DFT results

formula; space group; case; experimental value; functional; remark; result
GeAs4S7; P-3m1, #164; -; -; rev-vdW-DF2; -; bulk modulus 44 GPa
wurtzite MgTe; P63mc; -; -; LDA; doubtful: it includes the strain energy of another functional's geometry; E − E(P-3m1) -87.42 meV/atom
Cu7Cd; Fm-3m, #225; pressure: 20 GPa; -; HSE06; -; theoretical band gap 0.0 eV
SrSb4O6Br2; I4/mmm, #139; -; -; HISS+SOC; -; theoretical band gap 1.6 eV
Mo2Au; I4/mmm; -; -; r²SCAN; -; "a-axis length 2.679 Å; c-axis length 13.48 Å; volumetric mass density 13.35 g/cm3; mean nearest-neighbour distance 2.679 Å; shortest Au–X distance (X in the first shell) 2.679 Å; longest Au bond length in the first coordination shell 2.936 Å"
TiZr3C3; R3m, #160; -; -; PET-MAD-S 1.6 (machine-learned potential); -; V/N 14 Å³/atom
ZnGa3; P4/mmm, #123; uniaxial [110] strain of +1%; -; WC; -; theoretical band gap 0.0 eV
Rb4Te3Se; Pm; -3% biaxial strain in the (001) plane; -; HSE06; -; "theoretical minimum vertical band gap 1.612 eV; hole conductivity effective mass (directional harmonic mean) 0.631 mₑ; strain-induced change in total energy 5.421 meV/atom; average in-plane stress (σxx + σyy)/2 (tensile > 0) -0.772 GPa"
Sc3GaO; C2/c, #15; -; -; PBEsol; -; formation energy per atom -1.5 eV atom⁻¹
Mo3Nb7; C2/m, #12; -; -; SevenNet-l3i5 (machine-learned potential); -; "polycrystalline shear modulus in the Voigt-Reuss-Hill approximation 26.67 GPa; E_VRH 76.56 GPa; ν_VRH 0.435; longitudinal sound velocity vl (polycrystalline) 5.124 km s⁻¹; polycrystalline transverse sound velocity 1.734 km s⁻¹; Debye temperature ΘD from the average sound velocity 225.9 K"
Zr2S; P63/mmc, #194; pressure: 10 GPa; -; HSE06; -; theoretical band gap 0.0 eV
barium ruthenate; P21/m, #11; same cell size and shape as SrRuO3; -; PBEsol; -; bulk modulus 197 GPa
Pb2Hg2ZnTe5; I-4m2, #119; -; -; r²SCAN; -; V/N 39 Å³/atom
Lu2Cu2SrPbS6; Amm2; on the lattice of Lu2Cu2SrPbSe6; -; AM05; -; theoretical band gap 1.5 eV
Zr2Mn6B; Fm-3m, #225; -; -; SevenNet-0 (machine-learned potential); -; "polycrystalline shear modulus in the Voigt-Reuss-Hill approximation 40.06 GPa; E_VRH 111.1 GPa; C11 193.9 GPa; C12 147.2 GPa; C44 57.49 GPa; ν_VRH 0.386"
ThPb; I41/amd, #141; -; -; HSE06; -; "density of states N(E) averaged over approximately EF ± 0.2 eV 0.689 states/eV per atom; mean carrier speed at the Fermi energy 5.170 10⁵ m/s"
TiPdSi; Pnma, #62; -; -; HSE06; -; V/N 15 Å³/atom
Ga2O3; Pnma; +2.25% uniaxial strain along [100]; unstrained Ga2O3 (C2/m): volume 10.44 Å³/atom (273 K, diffraction); PET-OMat-S+D3(BJ) (machine-learned potential); -; V/N 12 Å³/atom
Ag2BiSbS2Cl4; Amm2, #38; -; -; PBEsol+D3(BJ); -; formation energy per atom -0.7 eV atom⁻¹
cesium hexafluororhenate(IV); P-3m1, #164; -; -; B3LYP; -; magnetic moment per atom 0.3 μB per atom
IrAsS; Pmn21, #31; -; -; revTPSS; -; hole conductivity effective mass (directional harmonic mean) 0.444 mₑ
YIrGe2; Cmcm, #63; -; -; PBEsol; -; bulk modulus 122 GPa
RuCo3Ni3; R3m, #160; +2.25% isotropic strain within the (0001) plane; -; mTASK; doubtful: the average over energy may be far from the value at the Fermi level itself, and can even change the other way; density of states N(E) averaged over approximately EF ± 0.2 eV 1.065 states/eV per atom
SnZn3Se3Te; R3m, #160; -; -; SOGGA; -; density of states N(E) averaged over approximately EF ± 0.2 eV 0.171 states/eV per atom
Ni7Ag2; P-62m, #189; -; -; PBEsol; -; "volumetric mass density 9.607 g/cm3; mean nearest-neighbour distance 2.413 Å; a-axis length 7.032 Å; c-axis length 2.529 Å; average of the 11 shortest interatomic distances from the Ag site 2.592 Å"
MnC18N5H16O4; P-1, #2; uniaxial [001] strain of +4.5%; -; rev-vdW-DF2; doubtful; hole conductivity effective mass (directional harmonic mean) 1.369 mₑ
Pt5Ni2; I4/mmm, #139; uniaxial [110] strain of +1%; -; PBEsol; -; magnetic moment per atom 0.2 μB per atom
Ti3Se; Cmcm, #63; -; -; HSE06; without LO-TO splitting; highest Γ-point phonon frequency 320 1/cm
Sn3Te; I-4, #82; -; -; OFR2; -; density of states N(E) averaged over approximately EF ± 0.4 eV 0.536 states/eV per atom
Au4Zn4Ge; I4/mmm, #139; same cell size and shape as Au4Ag4Ge; -; HSE06; -; theoretical band gap 0.0 eV
Ru3Ir2Co2; R-3m, #166; -; -; r2SCAN+rVV10; -; magnetic moment per atom 0.6 μB per atom
cubic SrTaO3; -; +4.5% biaxial strain in (110), no Poisson relaxation; -; HSE06; -; theoretical band gap 0.0 eV